Calculated properties

Within DFT-HSE06, Na$_2$InSbI$_6$ [R3] is found to have a calculated band gap of 1.88 eV.
B2 iron monoaluminide was studied in HISS, where its calculated band gap equals 0.00 eV. When it is measured, the band gap is 0 eV (metallic, no gap).
Within r2SCAN+rVV10, TiAuB [P-3m1] is found to have a calculated band gap of 0.00 eV.
LiAsSe$_2$ [R3m] was studied in LAK, where its calculated band gap equals 1.08 eV. When LiAsSe2 (Cc) is measured, the band gap is 1.06 eV (powder).
Al$_2$B$_3$N$_5$ [Imm2] (at 3 GPa) was studied in HLE17, where its calculated band gap equals 4.32 eV.
rock-salt thallous iodide was studied in DFT-PBEsol, where its calculated band gap equals 1.77 eV. When TlI (Cmcm) is measured, the band gap is 2.79 eV.
Within DFT-HSE06, BaSe$_2$Te [Cc] (remark: doubtful: it relaxed to a cell whose proportions differ from the given one's by over 8%) is found to have a calculated band gap of 2.27 eV.
Within DFT-r2SCAN, Lu$_2$In$_3$Ga$_3$N$_8$ [P3m1] is found to have a calculated band gap of 0.90 eV.
C$_6$H$_4$ClNO$_2$ [P1] (at 2 GPa) was studied in rVV10, where its calculated band gap equals 2.89 eV.
Within DD-r2SCANH, LaAlSeS [Pm] is found to have a calculated band gap of 1.34 eV.
Within DFT-HSE06, TiMo$_2$TaSi$_4$ [Pmm2] (+3% [010] uniaxial strain, lateral dimensions fixed) is found to have a calculated band gap of 0.00 eV.
Hf$_3$Pd$_3$Cu$_2$AuIn$_3$ [Imm2] was studied in vdW-DF2, where its calculated band gap equals 0.00 eV.
W$_3$Al$_2$ [P4/mbm] was studied in MS0, where its calculated band gap equals 0.00 eV.
MgInAlTe4 [I-4] (-1% uniaxial strain along [100]) was studied in TASK, where its calculated band gap equals 2.18 eV.
Within HSEsol, Co$_2$RhNi$_3$Cd$_6$ [Immm] is found to have a calculated band gap of 0.00 eV.
KTaO3 [Pm-3m] was studied in DFT-HSE06, where its calculated band gap equals 3.51 eV. Measurements on KTaO3 (Pm-3m) find a band gap of 3.5 eV (n-type).